* monoclinic MgBe2Se3 (Cc), S_Se (next to 3 Be and 1 Mg), 2.78% S: PBEsol+D3(BJ) (remark: doubtful: the cell may not be fully relaxed) calculated largest energy gap near the Fermi level 2.708 eV, calculated occupied-unoccupied gap 2.708 eV
* tetragonal YSc5N6 (P4/mmm), neutral V_Sc (site 2 of 3), 48-atom cell: r²SCAN+D3(BJ)-ATM (remark: doubtful: the moment doesn't fit the electron count, so bands are partly filled on this k-mesh) calculated largest energy gap near the Fermi level 0.451 eV, calculated occupied-unoccupied gap 0.000 eV
* tetragonal CaV2O4 (I4_1/amd), Ti_V, 1 in 8: HSE (remark: doubtful: the cell isn't fully relaxed) calculated largest energy gap near the Fermi level 1.913 eV, calculated occupied-unoccupied gap 1.913 eV, net μ_spin per cell 1 μ_B, maximum spin magnetic moment on a single atom 2.354 μ_B [lab value: undoped CaV2O4 (calcium ferrite type, Pnma): optical gap 0.07 eV (polycrystal, onset of interband conductivity, optical conductivity)]
* orthorhombic ordered Cd0.25Zn0.75O (Pmm2), Ni_Zn (site 2 of 2), 1 in 12: ωB97X (remark: doubtful) calculated largest energy gap near the Fermi level 5.662 eV, calculated occupied-unoccupied gap 5.662 eV [lab value: Cd0.25Zn0.75O (alloy, P63mc): band gap 2.46 eV (film, near-band-edge luminescence)]